{"formula": "PtCo", "sg": "P63/mmc", "case": "ferromagnetic order", "xc": "LDA", "net spin moment [μB per atom]": 1.1, "experimental value": "PtCo (P4/mmm): net moment 1.2 μB/atom"}
{"formula": "NiMn2Fe", "sg": "P4/mmm", "xc": "r²SCAN", "remark": "not the ground state; doubtful: it includes the strain energy of another functional's geometry", "E_f [eV per atom]": 0.2}
{"formula": "cubic HfSrO3", "sg": "Pm-3m", "xc": "MACE-MPA-0 (machine-learned potential)", "cell volume per atom [Å³ per atom]": 14}
{"formula": "Ti4S2Se3Te3", "sg": "P3m1", "xc": "rVV10", "bulk modulus K [GPa]": 37}
{"formula": "NiMoWTa", "sg": "F-43m", "xc": "MACE-MPA-0 (machine-learned potential)", "bulk modulus K [GPa]": 253}
{"formula": "LaTaO4", "sg": "Cmc21", "case": "+3.6% shear strain between [100] and [010]", "xc": "PBE", "remark": "doubtful", "me* [mₑ]": 1.18}
{"formula": "As2SeTe2", "sg": "R3m", "xc": "MS2", "remark": "doubtful: the gap is so narrow that the bands may be inverted", "direction-averaged hole mass mh (harmonic mean) [mₑ]": 0.034}
{"formula": "B2 PdAl", "sg": "Pm-3m", "case": "at 20 GPa", "xc": "r²SCAN", "remark": "without LO-TO splitting", "maximum zone-center phonon frequency (no LO-TO splitting) [cm^-1]": 298}
{"formula": "Al4Sr", "sg": "I4/mmm", "case": "ε_biax = +1.6% in the (100) plane", "xc": "LDA", "cell volume per atom [Å³ per atom]": 22}
{"formula": "GeHfO4", "sg": "Cmmm", "xc": "revPBE", "calculated electronic band gap [eV]": 1.2}
{"formula": "Zn2STe", "sg": "P-4m2", "case": "-2.25% biaxial strain in the (110) plane", "xc": "GW (G0W0 from PBE)", "calculated electronic band gap [eV]": 1.6, "experimental value": "unstrained ZnS0.5Te0.5 (alloy): band gap 2.36 eV"}
{"formula": "HfTiPb2O6", "sg": "Pmm2", "case": "ε_biax = -2% in the (001) plane", "xc": "PBE", "remark": "doubtful", "direction-averaged hole mass mh (harmonic mean) [mₑ]": 0.464}
{"formula": "WN2", "sg": "P-6m2", "case": "+2% uniaxial strain along [1-100]", "xc": "r²SCAN", "static k value": 13}
{"formula": "α-Al", "case": "ε_biax = -2.4% in the (110) plane", "xc": "PBE", "density of states at the Fermi level [states/eV per atom]": 0.399, "Fermi velocity averaged over the Fermi surface [10⁵ m/s]": 14.72, "E_strained − E_unstrained [meV atom⁻¹]": 5.374, "average of the two in-plane principal stresses (tension taken as positive) [GPa]": -2.684}
{"formula": "ZnCdO2", "sg": "I41/amd", "xc": "PBEsol", "cell volume per atom [Å³ per atom]": 11}
{"formula": "Cd2Zn2Se3Te", "sg": "P3m1", "xc": "HSE06@PBE", "calculated electronic band gap [eV]": 1.4}
{"formula": "NbW3C2N2", "sg": "Pmm2", "case": "+2% biaxial strain in the (001) plane, other dimensions held", "xc": "r²SCAN", "remark": "doubtful", "E_strained − E_unstrained [meV atom⁻¹]": 23.99}
{"formula": "magnesite (MgCO3)", "case": "+3% biaxial strain parallel to (11-20), zero out-of-plane strain", "xc": "PBE", "me* [mₑ]": 1.07}
{"formula": "In7P5As2", "sg": "C2", "case": "C2 ordering, 48% unlike pairs", "xc": "PBEsol", "E_f [eV per atom]": -0.2}
{"formula": "ScMn6Sn6", "sg": "P6/mmm", "xc": "PBE", "cell volume per atom [Å³ per atom]": 17}
{"formula": "TiO2", "sg": "P3221", "xc": "PBEsol", "remark": "without LO-TO splitting", "maximum zone-center phonon frequency (no LO-TO splitting) [cm^-1]": 975, "experimental value": "TiO2 (rutile, P42/mnm): highest zone-centre phonon 826 cm⁻¹ (B2g, highest Raman-active mode)"}
{"formula": "tetragonal WMgSr2O6", "case": "ε_biax = -3.6% in the (001) plane", "xc": "PBE", "E_strained − E_unstrained [meV atom⁻¹]": 25.42, "average of the two in-plane principal stresses (tension taken as positive) [GPa]": -9.047}
{"formula": "In5AlP6", "sg": "P3m1", "xc": "PBE", "bulk modulus K [GPa]": 63}
{"formula": "GeSe", "case": "two-dimensional structure", "xc": "HSE06", "calculated lowest direct bandgap [eV]": 1.547}